Calculated properties

C5H4N2O5Pb (P21/c); r2SCAN+rVV10; mean atomic volume 10.6 Å^3/atom [lab value: volume 11.08 Å³/atom (295 K, diffraction)]
Ce$_2$Br$_5$F$_2$ (Cmmm); r2SCAN+U; mean atomic volume 33.5 Å^3/atom
Ag$_5$Br$_7$ (P$\bar{1}$); r2SCAN+rVV10; mean atomic volume 25.1 Å^3/atom
ZrFe$_5$P$_3$ (Pnma); DFT-r2SCAN; mean atomic volume 12.2 Å^3/atom
LiTlIn$_2$I$_4$ (P2/m); r2SCAN+rVV10; mean atomic volume 38.0 Å^3/atom
Er3Os (Pnma); DFT-r2SCAN; mean atomic volume 25.4 Å^3/atom
Y2Ni3PdGa4 (P-4m2); DFT-r2SCAN; mean atomic volume 16.5 Å^3/atom
Sc5In2Bi2 (Cmce); r2SCAN+rVV10; mean atomic volume 24.6 Å^3/atom
Zn(NO$_3$)$_2$ (R$\bar{3}$); DFT-r2SCAN; mean atomic volume 11.3 Å^3/atom
Na$_2$ZrSnSe$_4$ (P2/m); r2SCAN+rVV10; mean atomic volume 24.5 Å^3/atom
Mg$_3$PtN (Pm$\bar{3}$m); DFT-r2SCAN; mean atomic volume 14.5 Å^3/atom
C$_4$H$_3$CuI$_2$N$_2$ (P2$_1$2$_1$2$_1$); r2SCAN+rVV10; mean atomic volume 16.0 Å^3/atom [lab value: volume 16.93 Å³/atom (293 K, diffraction)]